Ir2 Rh1 S6 Te3 (C2/m); HISS; density of states within about 0.4 eV of the Fermi energy 0.220 states/eV per atom
Be1 S1 Te1 Zn1 (Pm); PBEsol; K0 67 GPa
Ag1 Pd1 Y2 (P4/mmm), +2% biaxial strain in the (110) plane; r2SCAN; atomic volume 23.1 Å^3/atom
B2 Ba1 Co1 Ir1 (I-4m2); BEEF-vdW; density of states within about 0.4 eV of the Fermi energy 0.382 states/eV per atom
Li2 Pb2 Se3 (C2/m); HSE06; average distance d_avg from Pb to the 5 nearest atoms 3.038 angstrom
As1 Co5 (Cmmm); rev-vdW-DF2 (remark: doubtful: it includes the strain energy of another functional's geometry); enthalpy of formation 0.00 eV per atom
Ga1 Ir2 Ti1 (I4/mmm); PET-OMat-S (machine-learned potential); enthalpy of formation -0.77 eV per atom
Ge1 La1 Mg1 Pd2 (I-4m2); MACE-MPA-0 (machine-learned potential) (remark: without LO-TO splitting); highest optical phonon frequency at Γ 244 cm-1
L10 MnPd (P4/mmm), +2% uniaxial strain along [001]; PBEsol; magnetic moment per atom 0.00 Bohr magnetons per atom
Ag1 Bi1 O1 Te1 (P4/nmm); r2SCAN (remark: without LO-TO splitting); highest optical phonon frequency at Γ 374 cm-1
In4Br3Cl (Cm); PBEsol; density 5.136 g cm⁻³; average nearest-neighbor distance 2.947 angstrom; lattice parameter a 8.866 angstrom; b lattice parameter 8.959 angstrom; unit-cell edge length c 6.394 angstrom; lattice parameter β (conventional cell) 110.8 degrees
CdInSbTe (R3m); SCAN+rVV10; atomic volume 34.4 Å^3/atom
Al1 C2 Nb1 Ti2 (P3m1); PBEsol; intrinsic resistivity at 300 K 32.5 μΩ-cm
Al2 As3 In2 P1 (P-4m2), -1% biaxial strain in the (110) plane; r²SCAN+D4; atomic volume 24.4 Å^3/atom
In1 Ni2 Ti1 (Fm-3m); SOGGA; density of states within about 0.2 eV of the Fermi energy 0.856 states/eV per atom; mean magnitude of the group velocity on the Fermi surface 2.904 10⁵ m/s
Ag2 Au1 Zn1 (P4/mmm); r2SCAN; average nearest-neighbor distance 2.824 angstrom; lattice parameter a 3.994 angstrom; unit-cell edge length c 4.139 angstrom; average distance from the Ag site to its 12 nearest neighbors 2.859 angstrom
Mo1 N1 V1 (P4/nmm), on the lattice of TaMoN; r2SCAN; average nearest-neighbor distance 2.116 angstrom; average distance from the V site to its 5 nearest neighbors 2.183 angstrom
BeCu2SiS4 (I-42m), +1% biaxial strain in the (100) plane; PBEsol; lowest Γ-point phonon frequency excluding acoustic modes (imaginary reported as negative) 106.5 cm-1; average ε∞ 7.505; long-wavelength index of refraction (isotropic average) 2.740
Cs1 Na1 Te1 (P-6m2); r2SCAN; calculated min. direct gap 2.138 eV
Se1 Sn3 Te2 (P-3m1); PET-OMat-S (machine-learned potential); enthalpy of formation -0.34 eV per atom
Ba1 F1 Se2 Y1 (P4/mmm), -1% biaxial strain in the (001) plane; PBEsol; atomic volume 25.9 Å^3/atom
Ga2 In2 S1 Se3 (Pm); HSE06+D3(BJ); calculated min. direct gap 1.425 eV; hole effective mass (harmonic mean over directions) 0.292 m_0; Voigt–Reuss–Hill shear modulus 20.97 GPa; modulus of elasticity (Hill average) 52.28 GPa; VRH Poisson's ratio 0.247
C1 N2 Nb4 (I-4m2); PBEsol; atomic volume 11.9 Å^3/atom
In2 La1 Mg6 (P4/mmm); r2SCAN; atomic volume 24.8 Å^3/atom
As1 Br1 Cl5 Mg1 Rb1 (P1); BEEF-vdW; atomic volume 31.7 Å^3/atom
As4 Mg1 (P21/c); r2SCAN; atomic volume 23.4 Å^3/atom [experiment: As4 Mg1 (P41212): volume 22.91 Å³/atom (diffraction)]
perovskite KMgF3; HSEsol; calculated min. direct gap 9.861 eV
Cd1 Cs1 Li1 S2 (P3m1); PBEsol+D3(BJ); CBM effective mass 0.21 m_0
Cl6 Cu2 In1 Tl1 (R-3); PBEsol (remark: without LO-TO splitting); highest optical phonon frequency at Γ 281 cm-1
Ge1 Ta2 (I4/mcm); HSE06; calculated VBM–CBM gap 0.00 eV [experiment: Ge1 Ta2 (phase not stated): band gap 0 eV (a metal, no gap)]
In1 Si1 Ti1 (Cmcm); PET-OMAD-S (machine-learned potential); atomic volume 17.0 Å^3/atom
Hg5 Mg1 Se2 Te4 (Cm), at 2 GPa; r2SCAN; lowest Γ-point phonon frequency excluding acoustic modes (imaginary reported as negative) 11.89 cm-1